| Crystal | Space group | Case | Theory | Result | experiment |
|---|---|---|---|---|---|
| SrFe2P4 | I4/mmm | - | DFT (r2SCAN) | formation energy -0.58 eV/atom | - |
| Ba3GaO3(BO3) | P21 | spin polarisation off | r2SCAN+U | formation energy -2.83 eV/atom | - |
| Gd2TlN | P63/mmc | - | DFT (r2SCAN) | shear modulus 44 GPa; Young's modulus 112 GPa | - |
| BaBiO2I | Cmcm | - | r2SCAN+rVV10 | volume 24.8 Å³/atom | volume 24.69 Å³/atom (diffraction) |
| double perovskite Sr2CaMoO6 | - | - | derived from the RPA on formation and cohesion (on PBEsol's orbitals) | formation energy per O atom by the RPA -4.72 eV | - |
| Ca2Pt2Ag | Immm | - | DFT (r2SCAN) | volume 21.6 Å³/atom | - |
| Mg3PtO5 | C2/m | - | hybrid DFT (HSE06) | theoretical least direct gap 4.01 eV | - |
| Eu3W2N7 | I4/mmm | - | DFT-PBE | shear modulus 82 GPa; Young's modulus 214 GPa | - |
| MnFeO3(OH) | Pc | - | r2SCAN+U | density 4.82 g/cm³ | - |
| U2O2Te | P-3m1 | - | DFT (r2SCAN) | volume 20.5 Å³/atom | - |
| YbBeSi | P63/mmc | - | DFT-PBE | net magnetic moment 0.00 μB/atom | - |
| Ac2TeI2 | R-3m | - | r2SCAN+rVV10 | net magnetic moment 0.00 μB/atom | - |